DFT results

We ran WC on F3Ga4N3 [Cm] and found that its V/N is 11.1 Å³/atom.
When InNiPd2 [P4/mmm] is calculated with r²SCAN, the V/N is 15.0 Å³/atom.
We ran HSE06 on AuHg2AlS4 [I-42m] and found that its theoretical minimum direct band gap is 0.971 eV.
When Ag2BaHfS2SeTe [P1] is calculated with B3LYP, the theoretical minimum direct band gap is 2.910 eV.
When CoTa3 [Cmcm] (at the lattice parameters of Ta3Rh) is calculated with r²SCAN, the DOS within ~0.2 eV of E_F is 0.833 states/eV per atom, the spin polarisation in the vicinity of the Fermi level is 19.61 % and the maximum local spin moment is 1.579 Bohr magnetons.
We ran r²SCAN on CoCr4Rh [F-43m] and found that its V/N is 11.7 Å³/atom.
When Cl6HgSi [R-3] is calculated with PBEsol, the conduction-band effective mass is 0.43 m_e.
When SrN6 [P21/m] is calculated with PBEsol, the Debye temperature derived from elastic moduli is 326.6 K.
When Cu4Pb5Y2 [I4/mmm] is calculated with HSE06, the V/N is 22.9 Å³/atom.
When AlBrF2 [C2/m] is calculated with TPSSh, the theoretical minimum direct band gap is 5.702 eV.
We ran OFR2 on AlCaInSe4 [I-4] ((100) in-plane biaxial strain of +2%, no out-of-plane cell relaxation) and found that its conduction-band effective mass is 0.31 m_e.
We ran GFN1-xTB (tight binding) on CuAu-ordered AsGa2P ((001) in-plane biaxial strain of +2%) and found that its strain energy is 5.244 meV/atom and its mean in-plane normal stress in the tension-positive convention is 1.774 GPa.
We ran HSE06+D3 on α-HgS ((11-20) in-plane biaxial strain of +0.75%) and found that its V/N is 25.7 Å³/atom. Measurements on unstrained HgS (P3221) find a volume of 23.55 Å³/atom (diffraction).
We ran HSE06+D3 on Br4GeLa4Si [P2/m] and found that its theoretical minimum direct band gap is 0.739 eV.
When AgAu3Nb6 [Amm2] is calculated with HSE06, the V/N is 17.5 Å³/atom.
We ran revTPSS on FeSi3Zr2 [P63/mmc] and found that its theoretical bandgap is 0.00 eV.
When Ga4In2SeTe5 [Cm] ((010) in-plane biaxial strain of +1.5%) is calculated with rev-vdW-DF2, the V/N is 32.1 Å³/atom.
We ran PBEsol on Mg4SSe6TeZn4 [Cm] and found that its unit cell dimension a is 27.01 Å, its length of lattice vector b is 4.101 Å, its unit-cell parameter c is 7.087 Å, its theoretical density is 4.212 g/cm3, its mean nearest-neighbour (NN) spacing is 2.469 Å and its conventional unit cell angle β is 94.81 deg.
When Fe3Pd5 [Cmmm] (FM ordering) is calculated with PBEsol, the ΔE_f is -0.07 eV per atom.
When CaNa3Se4Y [P-43m] is calculated with PBEsol, the ε_s is 7.6.
When spinel Ga2O4Zn [Fd-3m] is calculated with r²SCAN, the conduction-band effective mass is 0.26 m_e.
We ran PBEsol on CaHfN2 [I41/amd] and found that its ΔE_f is -1.60 eV per atom.
When VRh3 [Pm-3m] (-1.6% biaxial strain in the (001) plane) is calculated with HSE06 (remark: doubtful: the average over energy may be far from the value at the Fermi level itself, and can even change the other way), the DOS within ~0.2 eV of E_F is 0.350 states/eV per atom.
We ran OFR2 on Nb5Pt [C2/m] and found that its V/N is 17.2 Å³/atom.